Calculated properties

With SevenNet-l3i5 (machine-learned potential), we obtain for MnCoP in Pnma an enthalpy of formation of -0.67 eV/atom.

With r2SCAN+D3(BJ)-ATM, we obtain for BrO₃Rb in R3m an enthalpy of formation of -0.77 eV/atom. In the lab, it shows a formation enthalpy of -0.761 eV/atom (298.15 K).

With HSE06@PBE, we obtain for the (001) surface plane of wolframite-type magnesium tungsten oxide in P2/c (9.9 Å film) an electron affinity (EA) of 3.35 eV.

With PBEsol, we obtain for the (010) surface plane of Co₃O₆PdPt₂ in C2/m (8.4 Å film) a surface energy γ of 1.76 J/m2.

With PET-MAD-S 1.6 (machine-learned potential), we obtain for the (110) surface of ScGa in Pm-3m (4.7 Å film) a surface energy γ of 1.21 J/m2.

Calculations on the (112̄0) surface plane of CGeSiSn in R3m (5.7 Å film) with PBE yield a mean nearest-neighbor separation of 2.067 Å, a film thickness (nucleus to nucleus) of 4.765 Å and a shortest interatomic distance d_min of 1.782 Å.

With PBEsol, we obtain for TiSi2O6 in C222 a mean electronic dielectric constant ε_∞ of 2.766.

With r²SCAN, we obtain for NiAs-type PtSn in P6₃/mmc a D(E) averaged from about 0.4 eV below to about 0.4 eV above E_F of 0.362 states/eV per atom.

Calculations on a neutral Te-on-Ga antisite in Ge2SbGaTe5 in P3m1 (36-atom cell, from the pure elements) with rev-vdW-DF2 yield a formation energy of 0.58 eV.

Calculations on a 2D sheet of PbFCl-type FIPb (1 layer) with rev-vdW-DF2 yield an E_vac − E_VBM of 6.68 eV.

With PBEsol, we obtain for Ga at the Si position in beta-molybdenum disilicide in P6₂22 (1 in 18) a lattice parameter along the a axis of 4.596 Å, a cell parameter along the c axis of 6.546 Å, an average distance from the dopant site to its 10 nearest neighbors of 2.633 Å and a volumetric strain based on volume per atom of 0.651 %.

With vdW-DF, we obtain for indium monotelluride (InTe) in R3m a volume per atom of 40.9 Å³ per atom. Experiment gives InTe (Fm-3m) a volume of 29.22 Å³/atom (diffraction).

With HSE06@PBE, we obtain for AlIn₃P₄ in P3m1 a calculated direct gap E_g,dir of 1.864 eV. As measured, AlIn3P4 (alloy, P63mc) has a band gap of 2.05 eV (nanostructure, 300 K, cathodoluminescence).

Calculations on a 2D sheet of Hf₄PtS₈Se₂ in Cm (1 layer) with HSE06@PBE yield an electron affinity (EA) of 4.71 eV.

Calculations on the (001) surface plane of Al₁₂Mo in Im3̄ (3.8 Å film) with PBEsol (remark: doubtful) yield a D(E) averaged from about 0.2 eV below to about 0.2 eV above E_F of 0.689 states/eV per atom.

With PW91, we obtain for the (112̄0) surface plane of CoCu in P6̄m2 (7.4 Å film) a D(E) averaged from about 0.2 eV below to about 0.2 eV above E_F of 1.054 states/eV per atom and a maximum spin magnetic moment on a single atom of 1.779 μB.